First-principles data

[DFT-r2SCAN] Nb3Te4 in P63/m: frequency of the lowest Γ-point optical mode (negative values denote imaginary frequencies) = 52.18 cm⁻¹
[DFT-HSE06] CuGdO2 in P63/mmc, -3% equibiaxial strain in (0001): largest local spin magnetic moment μ_spin = 6.927 μB, E_strain = 18.54 meV/atom, mean in-plane stress (negative in compression) = -6.363 GPa
[DFT-PBEsol] Pb2GaNbO6 in P4/mmm (remark: without LO-TO splitting): highest phonon wavenumber at q = 0 (without LO–TO splitting) = 715 cm⁻¹
[DFT-PBEsol] In2Rh in P4/mmm (remark: without LO-TO splitting): highest phonon wavenumber at q = 0 (without LO–TO splitting) = 214 cm⁻¹
[SevenNet-l3i5 (machine-learned potential)] LaAlF6 in Fm-3m (remark: without LO-TO splitting): highest phonon wavenumber at q = 0 (without LO–TO splitting) = 607 cm⁻¹
[DFT-PBEsol] Rb4Sn3GeSb2Bi2 in Cm: polycrystalline transverse sound velocity = 1.561 km/s, elastic Debye temperature θ_D = 154.2 K
[DFT-PBEsol] AlPbO3 in P-31m: average volume per atom = 15.0 Å3/atom
[mBEEF] Sn3S4Se2 in C2/m (remark: doubtful: it includes the strain energy of another functional's geometry): formation energy from the elements = -0.38 eV atom⁻¹
[rVV10] W3SSe5 in P3m1 (remark: without LO-TO splitting): highest phonon wavenumber at q = 0 (without LO–TO splitting) = 342 cm⁻¹
[SevenNet-l3i5 (machine-learned potential)] alpha-calcium fluoride, strained +1.12% in shear between [110] and [001] (remark: without LO-TO splitting): highest phonon wavenumber at q = 0 (without LO–TO splitting) = 303 cm⁻¹ [experiment: unstrained CaF2 (fluorite, Fm-3m): highest zone-centre phonon = 320 cm⁻¹ (Raman spectroscopy)]
[DFT-PBEsol] Pd3MoSe8 in R-3: bulk modulus = 109 GPa
[DFT-PBEsol] Ir2ZnGa in P4/mmm: elastic stiffness coefficient c13 = 183.7 GPa, elastic stiffness coefficient c33 = 357.3 GPa, elastic stiffness coefficient c44 = 119.5 GPa, intraband plasma frequency ω_p (isotropic average) = 6.708 eV, Drude ħω_p (ab-plane component) = 6.793 eV, intraband plasma energy for polarisation parallel to the c axis = 6.534 eV